Computed values

CsTlWO₄ in C2/c, monoclinic / r2SCAN / calculated least direct gap: 4.38 eV
Na₃AuS₂ in R3̄c, rhombohedral / r2SCAN+rVV10 / magnetic moment: 0.00 μB per atom
LaGaO3 in Pm-3m / HSE06 / calculated band gap: 4.74 eV; vs expt.: LaGaO3 (Pnma): band gap = 4.4 eV
LiYCl₄ in I4₁/a, tetragonal / r2SCAN+D4 / density: 2.95 g/cm³ / energy above competing phases: 0 meV/atom
CuBeScS₃ in R3m, rhombohedral / r2SCAN / formation energy: -1.36 eV per atom
Th₂CN in R3̄m, rhombohedral / PBE / formation energy: -0.93 eV per atom
zinc blende SiC, temperature: 300 / r2SCAN / lattice thermal conductivity in its best direction at 300 K by the Boltzmann equation in r2SCAN: 491.71 W/(m K) / mean lattice thermal conductivity with one isotope of each element at 300 K by the Boltzmann equation in r2SCAN: 571.96 W/(m K) / share of the heat-carrying phonons' scattering that is by four-phonon collisions at 300 K by the Boltzmann equation in r2SCAN: 1 % / free path beyond which half of the heat is carried at 300 K by the Boltzmann equation in r2SCAN: 516.2 nm / lattice thermal conductivity along a at 300 K by the Boltzmann equation in r2SCAN: 491.71 W/(m K) / lattice thermal conductivity along b at 300 K by the Boltzmann equation in r2SCAN: 491.71 W/(m K); vs expt.: thermal conductivity = 5 W/(cm K) (β (cubic, 3C))
MgZnO2 in I41/amd / a calculation of effective masses (r2SCAN on HSE06's structure, without spin-orbit coupling) (remark: or more) / hole mass in the heaviest direction: 50 mₑ
SbSeI in Pnma, orthorhombic / HSE06 / calculated band gap: 1.92 eV; vs expt.: optical gap = 1.63 eV (optical absorption)
PtTe in R3̄m, rhombohedral / r2SCAN / formation energy: -0.38 eV per atom
Nb₂SeSI₂ in Imm2, orthorhombic / r2SCAN+rVV10 / volume: 25.9 Å³ per atom
LiAlSi in P4/nmm / linear response in PBEsol / electron-phonon coupling λ: 0.37
MgWO4 in P21212 / r2SCAN+rVV10 / magnetic moment: 0.00 μB per atom
rhombohedral LaAlO₃ in R3̄c, rhombohedral, temperature: 300 / r2SCAN / share of the heat-carrying phonons' scattering that is by four-phonon collisions at 300 K by the Boltzmann equation in r2SCAN: 10 % / free path beyond which half of the heat is carried at 300 K by the Boltzmann equation in r2SCAN: 4.2 nm
Na2CdZnF6 in R-3 / r2SCAN / formation energy: -2.69 eV per atom
KCd2As2 in I4/mmm / PBEsol / magnetic moment: 0.00 μB per atom
C₂H₂I₂ in P2₁/c, monoclinic / r2SCAN+rVV10 / volume: 20.8 Å³ per atom
CsHgScI6 in P2/m / rev-vdW-DF2 / magnetic moment: 0.00 μB per atom
Rb₂TlAgCl₆ in Fm3̄m, cubic / r2SCAN+rVV10 / calculated band gap: 0.00 eV
WSe₄ in Cm, monoclinic / HSE06 / calculated least direct gap: 1.76 eV
Rb₂Sn₂O₃ in Pmmn, orthorhombic / r2SCAN+rVV10 / calculated band gap: 1.48 eV
K₃GaO₃ in C2/m, monoclinic / r2SCAN / static dielectric constant: 8.2
pyrochlore-type Sc₂Si₂O₇ / r2SCAN / formation energy: -3.37 eV per atom
NaHg2InO4 in C2/m / r2SCAN+rVV10 with independent particles and HSE06's gap / electronic permittivity by independent particles: 4.50 / Abbe number: 19.2 / spread of the onset of absorption between polarisations: 0.66 eV / limiting solar efficiency of a film 500 nm thick: 2.4 % / absorption coefficient at 589 nm: 0.00 per μm